{"formula": "Ga4As3Bi", "sg": "Pmm2", "xc": "GFN1-xTB (tight binding)", "mean atomic volume [Å³/atom]": 27.2}
{"formula": "WNbS2Se2", "case": "two-dimensional (2D) nanosheet, +0.75% biaxial strain in its plane", "xc": "r2SCAN+SOC", "theoretical E_g [eV]": 0.00}
{"formula": "Sn3In5Au3Sb", "sg": "Amm2", "case": "-1.5% biaxial strain in the (001) plane", "xc": "GGA-PBEsol", "lattice constant a [Å]": 4.570, "unit-cell parameter b [Å]": 9.619, "unit cell dimension c [Å]": 13.83, "ρ_calc [g/cm3]": 8.977, "average nearest-neighbor distance [Å]": 2.844, "min. Sb–1NN distance [Å]": 3.061}
{"formula": "In4AsN3", "sg": "P-43m", "case": "+1.5% uniaxial strain along [111]", "xc": "SCAN", "strain energy [meV per atom]": 1.122, "uniaxial stress (+ tensile, − compressive) [GPa]": 1.790}
{"formula": "Ta2LiKO6", "sg": "R3", "case": "+2.4% biaxial strain in the (0001) plane", "xc": "GGA-PBE", "remark": "doubtful", "strain energy [meV per atom]": 13.43}
{"formula": "GeSSe", "sg": "P3m1", "xc": "rev-vdW-DF2", "mean atomic volume [Å³/atom]": 21.7}
{"formula": "WSeTe", "sg": "P6_3mc", "case": "+1% uniaxial strain along [11-20]", "xc": "LDA", "orientationally averaged effective hole mass (harmonic average) [mₑ]": 0.933}
{"formula": "LaCsSi4", "sg": "Pmmm", "xc": "PET-OMat-S (machine-learned potential)", "mean atomic volume [Å³/atom]": 28.5}
{"formula": "α-BFO", "case": "+1.5% biaxial strain in the (0001) plane, other dimensions held", "xc": "MACE-MPA-0 (machine-learned potential)", "strain energy [meV per atom]": 5.610, "mean biaxial stress (tension positive) [GPa]": 4.399}
{"formula": "SnGeSSe", "sg": "P3m1", "xc": "GGA-PBE", "remark": "doubtful: the gap is so narrow that the bands may be crossed or inverted", "theoretical smallest valence-to-conduction band gap at the same k-point [eV]": 1.405}
{"formula": "calcium titanium oxide (CaTiO3)", "sg": "Amm2", "xc": "SCAN", "mean atomic volume [Å³/atom]": 11.6, "experiment": "CaTiO3 (Pnma): volume 11.18 Å³/atom (diffraction)"}
{"formula": "cubic caesium cadmium chloride", "sg": "Pm-3m", "xc": "GGA-PBE", "orientationally averaged effective hole mass (harmonic average) [mₑ]": 0.579}
{"formula": "Fe4MnB2P", "sg": "I4/mcm", "xc": "GGA-PBE", "mean atomic volume [Å³/atom]": 9.6}
{"formula": "tantalum(V) oxide (Ta2O5)", "sg": "I4/mmm", "xc": "GGA-PBE", "E_form [eV/atom]": -2.74, "experiment": "Ta2O5 (phase not stated): formation enthalpy -3.029 eV/atom (298 K)"}
{"formula": "manganese(II) telluride (MnTe)", "sg": "P6_3/mmc", "case": "+2% uniaxial strain along [11-20], other dimensions held", "xc": "LDA", "remark": "not the ground state", "DOS within ~0.2 eV of E_F [states/eV per atom]": 1.220, "average v_F [10⁵ m/s]": 2.868, "spin polarization near the Fermi level [%]": -46.16, "maximum spin magnetic moment on a single atom [μB]": 3.257, "experiment": "MnTe (P63/mmc): ordered moment 4.62 μB (for Mn, at 2 K, by neutron diffraction, on a single crystal)"}
{"formula": "LaAlS3", "sg": "I-4m2", "case": "on the lattice of LaAlSe3", "xc": "PBE+D3(BJ)", "single-crystal elastic constant C44 [GPa]": 9.27, "ν_H": 0.271, "polycrystalline longitudinal sound velocity [km s⁻¹]": 4.621, "transverse sound velocity v_t of the polycrystalline aggregate [km s⁻¹]": 2.589, "Debye temperature Θ_D from the average sound velocity [K]": 278.3}
{"formula": "ZrTi2TaSi8", "sg": "Pmm2", "xc": "MACE-MPA-0 (machine-learned potential)", "E_form [eV/atom]": -0.53}
{"formula": "Ti2HfSr3O9", "sg": "P4/mmm", "xc": "GGA-PBE", "theoretical E_g [eV]": 1.75}
{"formula": "β-brass (ZnCu)", "xc": "GGA-PBEsol", "DOS within ~0.2 eV of E_F [states/eV per atom]": 0.243, "average v_F [10⁵ m/s]": 13.50}
{"formula": "YbGePCl", "sg": "R3m", "xc": "rev-vdW-DF2", "E_form [eV/atom]": -1.28}
{"formula": "PbSiGe2", "sg": "Pmm2", "xc": "LDA", "mean atomic volume [Å³/atom]": 25.3}
{"formula": "Nb2AsP", "sg": "Imm2", "xc": "GGA-PBEsol", "lattice constant a [Å]": 3.355, "unit-cell parameter b [Å]": 3.402, "unit cell dimension c [Å]": 11.44, "ρ_calc [g/cm3]": 7.418, "average nearest-neighbor distance [Å]": 2.541, "min. As–1NN distance [Å]": 2.587}
{"formula": "Al3P2As", "sg": "Imm2", "xc": "PET-OMat-S (machine-learned potential)", "modulus of rigidity (Hill average) [GPa]": 44.05, "Hill-averaged Young's modulus [GPa]": 111.0}
{"formula": "PdPt5Ge2Si", "sg": "Amm2", "xc": "rev-vdW-DF2", "DOS within ~0.2 eV of E_F [states/eV per atom]": 0.221}
{"formula": "thortveitite-type In2Ge2O7", "sg": "C2/m", "case": "+3% biaxial strain in the (001) plane", "xc": "PET-OMat-S (machine-learned potential)", "strain energy [meV per atom]": 11.98, "mean biaxial stress (tension positive) [GPa]": 4.626}
{"formula": "V2TiLa4O12", "sg": "P1", "xc": "r²SCAN", "maximum spin magnetic moment on a single atom [μB]": 0.950}
{"formula": "Mg2SSe", "sg": "R3m", "xc": "PBE+D3", "modulus of rigidity (Hill average) [GPa]": 17.19, "Hill-averaged Young's modulus [GPa]": 46.56, "single-crystal elastic constant C11 [GPa]": 82.48, "single-crystal elastic constant C12 [GPa]": 41.86, "single-crystal elastic constant C13 [GPa]": 35.99}
{"formula": "L12 InAg3", "case": "+0.8% biaxial strain in the (111) plane", "xc": "GGA-PBE", "minimum optical phonon frequency ω_min at the Γ point (imaginary modes negative) [cm-1]": 83.01}
{"formula": "α-chromium metal", "xc": "WC", "theoretical E_g [eV]": 0.00, "experiment": "band gap 0 eV (a metal, no gap)"}
{"formula": "ilmenite magnesium metatitanate", "xc": "r2SCAN+D3(BJ)", "mean atomic volume [Å³/atom]": 10.1, "experiment": "volume 10.25 Å³/atom (diffraction)"}
{"formula": "Al4CuPd", "sg": "P4/mmm", "xc": "GGA-PBE", "lattice constant a [Å]": 4.204, "unit cell dimension c [Å]": 5.800, "ρ_calc [g/cm3]": 4.502, "average nearest-neighbor distance [Å]": 2.541}
{"formula": "Mo2Te3S", "case": "two-dimensional (2D) nanosheet, +4.8% biaxial strain in its plane", "xc": "SevenNet-0 (machine-learned potential)", "strain energy [meV per atom]": 31.19, "mean in-plane 2D stress (positive = tensile) [N/m]": 2.350}